Calculated properties

- Ag6CdGa in P4/mmm, constrained to the Ag6ZnGa lattice: vdW-DF3-opt2 density of states within about 0.2 eV of the Fermi energy 0.311 states/eV per atom
- MgIrRuCoC in Pmmm: DFT-LDA density of states within about 0.2 eV of the Fermi energy 0.717 states/eV per atom, G_VRH 144.3 GPa, polycrystalline Young's modulus (Hill) 363.9 GPa, Hill-averaged Poisson ratio 0.261, speed of sound (longitudinal, polycrystalline) 6.436 km s⁻¹, polycrystalline shear wave velocity 3.659 km s⁻¹
- TiV2W in Immm: HSE formation energy from the elements 0.04 eV per atom
- MgCdS2 in P3m1, +1% isotropic strain within the (10-10) plane: GLLB-SC reciprocal of the direction-averaged inverse hole effective mass 0.673 m0
- C7H8N4O in P21: rVV10 lowest Γ-point phonon frequency excluding acoustic modes (imaginary reported as negative) 39.30 cm⁻¹
- Sr2NiPtO6 in P-3m1, constrained to the Ba2NiPtO6 lattice: DD-PBE0 theoretical band gap 2.67 eV
- Au6Si in P4/mmm: HSE (remark: doubtful) density of states within about 0.2 eV of the Fermi energy 0.262 states/eV per atom
- CsCl3 in R-3m: HSE electron effective mass 1.51 m0
- Hf6MnAsP in P-6, FM spin arrangement: GGA-PBEsol formation energy from the elements -0.69 eV per atom
- Zr4AsP3 in Pm-3m: r²SCAN formation energy from the elements -1.45 eV per atom
- Pb2Si2CGe3 in Cmm2: HSE12s density of states within about 0.2 eV of the Fermi energy 0.291 states/eV per atom
- Ca2RuIrO6 in C2/m: PET-OMat-S (machine-learned potential) V/N 11.5 Å^3/atom
- Pb4SSe2Te in I-4m2: r²SCAN cell length a 6.239 Å, c lattice constant 12.44 Å, ρ 7.863 g cm⁻³, mean nearest-neighbor separation 3.038 Å
- ScSb in Pm-3m: HSEsol V/N 23.0 Å^3/atom; vs measured: ScSb (Fm-3m): volume = 24.87 Å³/atom (diffraction)
- α-tellurium dioxide: DD-RSH-CAM onset of the high-absorption region (α ≥ 10/μm) 5.060 eV, R at 589 nm 13.73 %, optical constant n at 589 nm 2.178, absorption index k at 589 nm 0.000, optical constant n at 193 nm 2.602, absorption index k at 193 nm 1.322; vs measured: refractive index = 2.35
- SrCuSi2 in Cmcm: HSE formation energy from the elements -0.32 eV per atom
- VSi2 in Fm-3m: DFT-LDA net magnetic moment μ 0.00 μB per atom
- nickel hexachlorostannate (NiSnCl6) in R-3: TPSS net magnetic moment μ 0.26 μB per atom
- CrMnPt6 in P4/mmm, +2% isotropic strain within the (110) plane: PBEsol+SOC density of states within about 0.2 eV of the Fermi energy 1.169 states/eV per atom, largest local magnetic moment (spin contribution) 3.772 μ_B, maximum absolute m_orb over all atomic sites 0.181 μ_B
- W4Mo3 in R-3m, -2.4% isotropic strain within the (0001) plane: r²SCAN cell length a 4.364 Å, c lattice constant 19.62 Å, ρ 15.76 g cm⁻³, mean nearest-neighbor separation 2.686 Å, shortest bond length from Mo to its first coordination sphere 2.685 Å, longest Mo bond length in the first coordination shell 2.805 Å
- Ga5P3As2 in C2, -2% isotropic strain within the (010) plane: HSE06@PBE theoretical band gap 1.89 eV; vs measured: unstrained GaAs0.4P0.6 (alloy, F-43m): band gap = 2.1 eV (300 K)
- InGaB2N4 in I-42m: DFT-LDA reciprocal of the direction-averaged inverse hole effective mass 0.485 m0
- Hg3Zn2Te5 in Cm: r²SCAN (remark: doubtful: the gap is so narrow that the bands may be inverted) reciprocal of the direction-averaged inverse hole effective mass 0.064 m0
- Hf2SnSe6 in C2/m: r2SCAN+rVV10 cell length a 16.83 Å, unit-cell edge length b 3.776 Å, c lattice constant 7.694 Å, ρ 6.663 g cm⁻³, mean nearest-neighbor separation 2.657 Å, interaxial angle β in the conventional cell 104.6 degrees
- Cu3AgZn in C2/c: r²SCAN formation energy from the elements 0.02 eV per atom
- Cu2AsCl in P3m1, at 3 GPa: r²SCAN cell length a 3.326 Å, c lattice constant 6.867 Å, ρ 5.996 g cm⁻³, mean nearest-neighbor separation 2.341 Å, shortest bond length from Cl to its first coordination sphere 2.228 Å, longest Cl bond length in the first coordination shell 2.477 Å
- A15 V3Pt in Pm-3n, -1% biaxial strain in the (001) plane: r²SCAN V/N 13.5 Å^3/atom; vs measured: unstrained V3Pt (Pm-3n): volume = 13.89 Å³/atom (diffraction)
- C4Br6 in C2/m: MACE-MPA-0+D3(BJ) (machine-learned potential) (remark: doubtful: it relaxed to a cell whose proportions differ from the given one's by over 8%) lowest Γ-point phonon frequency excluding acoustic modes (imaginary reported as negative) 16.11 cm⁻¹
- C28H12F4N4O2S2 in P-1, at 2 GPa: r2SCAN+D4 V/N 9.9 Å^3/atom; vs measured: C28H12F4N4O2S2 (P-1) at ambient pressure: volume = 11.58 Å³/atom (298 K, diffraction)
- SnPtSe4 in Imma: SCAN V/N 25.3 Å^3/atom
- zirconium monotelluride (ZrTe) in P-6m2, +1.5% uniaxial strain parallel to [1-100]: r²SCAN V/N 24.4 Å^3/atom; vs measured: unstrained ZrTe (P-6m2): volume = 23.68 Å³/atom (diffraction)
- Be2Mg3SSe4 in I-4m2: PET-MAD-S 1.6 (machine-learned potential) lowest Γ-point phonon frequency excluding acoustic modes (imaginary reported as negative) 51.84 cm⁻¹